DD-PBE0 run on GaAl₂P₃ in Cc finished: calculated band gap = 2.20 eV
PBEsol run on Cu₂CrGaO₄ in P3̄m1, ferromagnetic alignment finished: calculated band gap = 0.69 eV [observed: CuGa0.5Cr0.5O2 (alloy, rhombohedral delafossite, R-3m): band gap = 2.86 eV (film, 10 K, UV-Vis transmittance)]
HSE03 run on HfReSe₃Te in Pm finished: calculated band gap = 0.00 eV
r²SCAN run on Ca2Nb2O7 in C2/m finished: calculated band gap = 4.57 eV [observed: Ca2Nb2O7 (phase not stated): band gap = 4.3 eV (powder)]
HSE06 run on Zr₂HfS₂Se₄ in P3m1, -1.5% equibiaxial strain in (0001) finished: calculated band gap = 0.74 eV
HSE06 run on La₃Ni₂N₆ in I4/mmm finished: calculated band gap = 0.00 eV
HSE06 run on Li₂InAlSSe₃ in P1 finished: calculated band gap = 3.40 eV
rev-vdW-DF2 run on CaPS₃ in R3̄, +1.5% uniaxial deformation along [11̄00] finished: calculated band gap = 2.61 eV